Task: estimate the hybrid DFT (HSE06) result for NaMgAsO4 (I-4) (external pressure of 10 GPa).
Answer: theoretical lowest direct bandgap 6.459 eV

Q: What does AM05 give for RbNaMgO2 (C2/c) (-1.5% biaxial strain in the (001) plane)?
A: The theoretical lowest direct bandgap is 2.693 eV.

Task: estimate the WC result for tetragonal scheelite bismuth vanadate (under uniaxial strain of +1% in the [001] direction).
Answer: theoretical lowest direct bandgap 2.160 eV

Task: estimate the HISS result for AgPS (Pnma) (external pressure of 3 GPa).
Answer: theoretical lowest direct bandgap 1.488 eV

Experimentally, unstrained Cu2O (Pn-3m) has a band gap of 2.1 eV (298 K).
Task: estimate the hybrid DFT (HSE06) result for cuprite (cuprous oxide) (under uniaxial strain of +1.5% in the [110] direction).
Answer: theoretical lowest direct bandgap 2.062 eV

Task: estimate the hybrid DFT (HSE06) result for Sc2O2S (scandium oxysulfide) (P-3m1) (under uniaxial strain of -4.5% in the [0001] direction).
Answer: theoretical lowest direct bandgap 4.088 eV

Task: estimate the hybrid DFT (HSE06) result for CaSb2S3O (Cm) (in the unit cell of CaIn2S3O).
Answer: theoretical lowest direct bandgap 1.630 eV

Q: What does HISS give for CdTa2O6 (cadmium metatantalate) (C2/m)?
A: The theoretical lowest direct bandgap is 6.215 eV.

Q: What does LDA+U+SOC give for YSH (P63/mmc)?
A: The theoretical lowest direct bandgap is 1.762 eV.

Q: What does hybrid DFT (HSE06) give for NaAlS2 (C2) (in the unit cell of NaAlSe2)?
A: The theoretical lowest direct bandgap is 4.166 eV.

Q: What does DFT (r2SCAN) give for NaGaAs (C2/m) ((001) plane strained biaxially by -2%)?
A: The theoretical lowest direct bandgap is 0.918 eV.

Task: estimate the HISS result for In2S2Se (Imm2).
Answer: theoretical lowest direct bandgap 1.656 eV

Task: estimate the DFT (r2SCAN) result for InAl3Sb2As2 (Cm) ((010) plane strained biaxially by +1.6%).
Answer: theoretical lowest direct bandgap 0.192 eV

Q: What does hybrid DFT (HSE06) give for Zr3TiO8 (P-43m)?
A: The theoretical lowest direct bandgap is 5.168 eV.

In experiments on CdS (zincblende, F-43m) at ambient pressure, the band gap is 2.4 eV (300 K, direct).
Q: What does PBE0 give for CdS (cadmium sulfide) (P63mc) (external pressure of 3 GPa)?
A: The theoretical lowest direct bandgap is 2.946 eV.

Task: estimate the HISS result for SnSi4 (I-4m2) (on the lattice of GeSi4).
Answer: theoretical lowest direct bandgap 0.736 eV

Q: What does DFT-PBEsol give for Li4BaSb2 (R-3m)?
A: The theoretical lowest direct bandgap is 1.110 eV.

Q: What does r2SCAN+D4 give for Cs2KOBr (P4/mmm) (in the unit cell of Cs2KOI)?
A: The theoretical lowest direct bandgap is 0.724 eV.

Q: What does hybrid DFT (HSE06) give for MgCd2ZnSe4 (Pm)?
A: The theoretical lowest direct bandgap is 2.085 eV.

Task: estimate the DSH result for TlKHgTe (F-43m).
Answer: theoretical lowest direct bandgap 1.736 eV

Task: estimate the TPSS result for MgPdO3 (R-3).
Answer: theoretical lowest direct bandgap 1.929 eV

Task: estimate the vdW-DF-cx result for HfZrO4 (P-4m2) (+4.5% shear strain between [001] and [110]).
Answer: theoretical lowest direct bandgap 4.232 eV

Task: estimate the r2SCAN50 result for Li2ZnSiSe4 (I-4) (on the lattice of Li2CdSiSe4).
Answer: theoretical lowest direct bandgap 6.160 eV

Task: estimate the optB88-vdW result for Ba2SiO4 (Fddd).
Answer: theoretical lowest direct bandgap 4.217 eV

Task: estimate the hybrid DFT (HSE06) result for Ba2AlNbO6 (barium aluminum niobate) (P4/mmm).
Answer: theoretical lowest direct bandgap 2.173 eV

Task: estimate the evGW0@r2SCAN result for CdHgZn2S4 (P-42m).
Answer: theoretical lowest direct bandgap 2.042 eV

Q: What does hybrid DFT (HSE06) give for CsRb2InBr4 (P2/m) (+3.6% uniaxial strain along [010])?
A: The theoretical lowest direct bandgap is 4.085 eV.

Q: What does TASK give for KNa2ZnH5 (Immm)?
A: The theoretical lowest direct bandgap is 3.621 eV.

Q: What does hybrid DFT (HSE06) give for SrPtSeO6 (P312) (in the unit cell of SrPtWO6)?
A: The theoretical lowest direct bandgap is 3.480 eV.

Experiment gives BaSe (NaCl structure, Fm-3m) a smallest direct gap of 3.66 eV (2 K, at X).
Task: estimate the hybrid DFT (HSE06) result for BaSe (P63/mmc).
Answer: theoretical lowest direct bandgap 2.877 eV

Task: estimate the SCAN0 result for KMg3ZnPAs2 (Pmm2).
Answer: theoretical lowest direct bandgap 2.713 eV

Experiment gives PbS0.5Se0.5 (alloy, Fm-3m) at ambient pressure a band gap of 0.33 eV (300 K).
Task: estimate the WC result for Pb2SSe (I41/amd) (external pressure of 2 GPa).
Answer: theoretical lowest direct bandgap 0.166 eV